Simulation summary

Crystal; Space group; System; Functional; Remark; Result; expt.
3R-AgInO₂; -; Al-for-In substitution, 1 of 7 replaced; HSE06 hybrid DFT; -; "theoretical widest gap near the Fermi level 1.782 eV; theoretical gap between filled and empty levels 1.782 eV"; undoped AgInO2 (α, delafossite, R-3m): band gap 1.92 eV
YTlSeTe; R3m; -; HISS; -; "theoretical widest gap near the Fermi level 1.679 eV; theoretical gap between filled and empty levels 1.679 eV"; -
CdHgSeTe; P2; Zn-for-Hg substitution (next to 2 Se and 2 Te), 1 of 6 replaced; DFT (PBEsol); -; "theoretical widest gap near the Fermi level 0.257 eV; theoretical gap between filled and empty levels 0.257 eV"; -
β′-MoO₃; -; Au-for-Mo substitution (6-fold site), 1 of 8 replaced; HSE06 hybrid DFT; -; "theoretical widest gap near the Fermi level 1.960 eV; theoretical gap between filled and empty levels 1.960 eV; net spin moment of the cell 1 μB; largest spin moment on one atom 0.866 μB"; undoped MoO3 (orthorhombic alpha-MoO3, Pnma): band gap 3.2 eV
scheelite-type LuVO₄; -; Ca-for-Lu substitution, 1 of 4 replaced; HSE06 hybrid DFT; -; "theoretical widest gap near the Fermi level 3.655 eV; theoretical gap between filled and empty levels 0.000 eV; net spin moment of the cell 0.988 μB; largest spin moment on one atom 0.176 μB"; undoped LuVO4 (I41/amd): band gap 3.76 eV (optical absorption)
CsRb₂IrO₄; I-4m2; -; HSE06 hybrid DFT; doubtful; theoretical widest gap near the Fermi level 1.613 eV; -
Ga₄Se₃S; Pmn2₁; neutral vacant Ga site (site 1 of 4), 32-site supercell; rVV10; -; "theoretical widest gap near the Fermi level 0.703 eV; theoretical gap between filled and empty levels 0.000 eV"; -
BaCaGeS₄; P2₁/m; neutral Ge antisite on the Ca site, 56-site supercell; WC; -; "theoretical widest gap near the Fermi level 2.245 eV; theoretical gap between filled and empty levels 2.245 eV"; -
Cd₃ZnS₃Te; P3m1; -; HSE06 hybrid DFT; -; "theoretical widest gap near the Fermi level 0.621 eV; theoretical gap between filled and empty levels 0.621 eV"; -
Ba₄Sr₂O₅N; C2/c; two solute atoms far from each other; HSE06 hybrid DFT; doubtful; theoretical widest gap near the Fermi level 2.376 eV; -
Zn6SSe2Te3; Cm; neutral Zn interstitial, 24-atom cell; DFT-LDA; -; "theoretical widest gap near the Fermi level 0.249 eV; theoretical gap between filled and empty levels 0.249 eV"; -
Ag₂BC₁₁F₁₀; Cm; closely spaced impurity pair; HSE06+D3(BJ); -; "theoretical widest gap near the Fermi level 2.190 eV; theoretical gap between filled and empty levels 1.966 eV"; -
LaScTl₂Se₄; P2/m; neutral vacant Se site (next to 1 La, 2 Sc and 3 Tl), 32-site supercell; TPSSh; -; "theoretical widest gap near the Fermi level 0.968 eV; theoretical gap between filled and empty levels 0.681 eV"; -
HgZn4S4Se; Cm; -; DFT (PBEsol); -; "theoretical widest gap near the Fermi level 0.802 eV; theoretical gap between filled and empty levels 0.802 eV"; -
Hg3ZnS4; P-43m; neutral S interstitial, 32-atom cell; HISS; -; "theoretical widest gap near the Fermi level 1.292 eV; theoretical gap between filled and empty levels 1.292 eV"; -
In3Ga2P2As3; Imm2; B substituting for Ga (next to 4 As), 1 in 6; HSE06 hybrid DFT; -; "theoretical widest gap near the Fermi level 0.964 eV; theoretical gap between filled and empty levels 0.964 eV"; -
pyrochlore In₂Ge₂O₇; -; Y-for-In substitution, 1 of 8 replaced; HSE06 hybrid DFT; -; "theoretical widest gap near the Fermi level 3.272 eV; theoretical gap between filled and empty levels 3.272 eV"; undoped In2Ge2O7 (C2/m): band gap 4.43 eV
MgAgGaSe₃; Cm; I-for-Se substitution (next to 1 Ag, 2 Ga and 1 Mg), dopant: I, 16.7%; DFT (PBEsol); -; "theoretical widest gap near the Fermi level 0.443 eV; theoretical gap between filled and empty levels 0.000 eV"; -
InGa₃P₂As₂; Amm2; -; HISS; -; "theoretical widest gap near the Fermi level 1.698 eV; theoretical gap between filled and empty levels 1.698 eV"; -
In₄Al₂NP₅; Pm; Cd-for-Al substitution (site 2 of 2), 1 of 4 replaced; HSE06 hybrid DFT; -; "theoretical widest gap near the Fermi level 0.326 eV; theoretical gap between filled and empty levels 0.000 eV"; -
Hf2TiSnS8; P3m1; neutral Ti-on-Hf antisite (site 1 of 2), 36-atom cell; mTASK; -; "theoretical widest gap near the Fermi level 1.207 eV; theoretical gap between filled and empty levels 1.207 eV"; -
Y₂CN₂O₂; P6₃/mmc; neutral O self-interstitial, 42-site supercell; HSE06 hybrid DFT; -; "theoretical widest gap near the Fermi level 4.611 eV; theoretical gap between filled and empty levels 4.611 eV"; -
β-cristobalite SiO2; I-42d; Se substituting for O, 1 in 16; HISS; -; "theoretical widest gap near the Fermi level 6.178 eV; theoretical gap between filled and empty levels 6.178 eV"; undoped SiO2 (amorphous, fused silica): band gap 9.0 eV (298 K)
ferroelectric LiTaO₃; -; Pt-for-Li substitution, 1 of 8 replaced; r2SCAN-L; -; "theoretical widest gap near the Fermi level 1.081 eV; theoretical gap between filled and empty levels 1.081 eV"; undoped LiTaO3 (R3c): band gap 4.7 eV
InSe₃; P1; -; SCAN0; -; "theoretical widest gap near the Fermi level 2.367 eV; theoretical gap between filled and empty levels 2.367 eV"; -
CdC₄N₂H₄Cl₂; C2/m; Te-for-Cl substitution, 1 of 4 replaced; HSE06 hybrid DFT; doubtful; theoretical widest gap near the Fermi level 1.336 eV; -
MgHg₂Te₃; P3m1; neutral vacant Te site (site 1 of 6), 48-site supercell; HSE06 hybrid DFT; -; "theoretical widest gap near the Fermi level 0.860 eV; theoretical gap between filled and empty levels 0.860 eV"; -
Ti₄Pt₄Ge₃Si; R3m; -; r2SCANh; -; "theoretical widest gap near the Fermi level 1.640 eV; theoretical gap between filled and empty levels 1.640 eV"; -
MgCd₇Te₈; Fmm2; -; DFT (PBEsol); -; "theoretical widest gap near the Fermi level 0.853 eV; theoretical gap between filled and empty levels 0.853 eV"; -
MgCdZn₂Te₄; P3m1; Bi-for-Te substitution (next to 4 Zn), 1 of 16 replaced; HSE06 hybrid DFT; doubtful: a missing or small moment may come from starting with too little spin, or none; "theoretical widest gap near the Fermi level 1.515 eV; net spin moment of the cell 0.000 μB; largest spin moment on one atom 0.000 μB"; -
Al₃B₄N₇; R3m; -; DFT (PBEsol); -; "theoretical widest gap near the Fermi level 2.878 eV; theoretical gap between filled and empty levels 2.878 eV"; -
stannite-type Cu₂CdSnSe₄; -; Ru-for-Sn substitution, 1 of 4 replaced; HSE06 hybrid DFT; -; "theoretical widest gap near the Fermi level 0.915 eV; theoretical gap between filled and empty levels 0.915 eV; net spin moment of the cell 0.000 μB; largest spin moment on one atom 0.002 μB"; undoped Cu2CdSnSe4 (I-42m): band gap 0.89 eV